{"formula": "HfNb6Mo5", "sg": "P3m1", "xc": "r2SCAN", "resistivity at 300 K [μΩ cm]": 16.8}
{"formula": "fluorite-type PtGa2", "sg": "Fm-3m", "xc": "r2SCAN", "resistivity at 300 K [μΩ cm]": 10.9, "experiment": "resistivity 19.05 μΩ cm (single crystal, 293 K, four-probe)"}
{"formula": "TbCoGeH₂", "sg": "P6₃/mmc, no. 194", "xc": "r2SCAN", "resistivity at 300 K [μΩ cm]": 38.4}
{"formula": "LiCu", "sg": "R3̄m, no. 166", "xc": "r2SCAN", "resistivity at 300 K [μΩ cm]": 10.1}
{"formula": "Hf₂O", "sg": "P3̄m1, no. 164", "xc": "r2SCAN", "resistivity at 300 K [μΩ cm]": 22.2}
{"formula": "ZrN", "sg": "P6₃/mmc, no. 194", "xc": "r2SCAN", "resistivity at 300 K [μΩ cm]": 30.8, "experiment": "ZrN (rock-salt, Fm-3m): resistivity 13.6 μΩ cm (bulk, approximate)"}
{"formula": "CsPt₉CuSiAs₂", "sg": "Amm2, no. 38", "xc": "PBEsol", "resistivity at 300 K [μΩ cm]": 35.4}
{"formula": "Lu₃Sc₄MgIr₈", "sg": "Pmmm, no. 47", "xc": "r2SCAN", "resistivity at 300 K [μΩ cm]": 2.6}